LDA gives C<sub>30</sub>H<sub>36</sub>Br<sub>2</sub>N<sub>2</sub>S<sub>4</sub> (space group P-1) (remark: doubtful: it relaxed to a cell whose proportions differ from the given one's by over 8%) an atomic volume of 9 Å³ per atom.
r2SCAN predicts that CrB-type VB (space group Cmcm) (-0.75% uniaxial strain along [100]) has an atomic volume of 9 Å³ per atom. As measured, unstrained VB (Cmcm) has a volume of 9.43 Å³/atom (diffraction).
HSE06 predicts that Y<sub>3</sub>FeMg<sub>5</sub> (space group P-62m) (remark: not the ground state) has an atomic volume of 25 Å³ per atom.
HSE06 predicts that rock-salt CdTe ((110) plane strained biaxially by +0.75%) has an atomic volume of 28 Å³ per atom. Measurements on unstrained CdTe (F-43m) find a volume of 34.01 Å³/atom (diffraction).
HSE06 gives Sc<sub>4</sub>SnSiS<sub>2</sub> (space group I-4m2) an atomic volume of 20 Å³ per atom.
PBEsol gives MoAu<sub>5</sub> (space group P2/m) ((001) plane strained biaxially by +0.8%) an atomic volume of 17 Å³ per atom.
MS0 gives Pb<sub>2</sub>GeO<sub>4</sub> (space group I4/mmm) an atomic volume of 14 Å³ per atom.
PET-MAD-S 1.6 (machine-learned potential) predicts that Ge<sub>4</sub>SOTe<sub>2</sub> (space group Fmm2) has an atomic volume of 27 Å³ per atom.
optB86b-vdW predicts that tetradymite-type Bi2Te2Se (space group R-3m) (+1.5% uniaxial strain along [11-20]) has an atomic volume of 33 Å³ per atom.
PBEsol gives Gd<sub>2</sub>CoAl<sub>4</sub>Si<sub>2</sub> (space group I4/mmm) an atomic volume of 18 Å³ per atom.
r2SCAN gives SiTe<sub>2</sub> (space group I4/mcm) (P = 1.5 GPa) an atomic volume of 26 Å³ per atom.
PBEsol predicts that ZrGeO<sub>4</sub> (space group I-4m2) has an atomic volume of 12 Å³ per atom. In the lab, ZrGeO4 (I41/a) shows a volume of 10.41 Å³/atom (diffraction).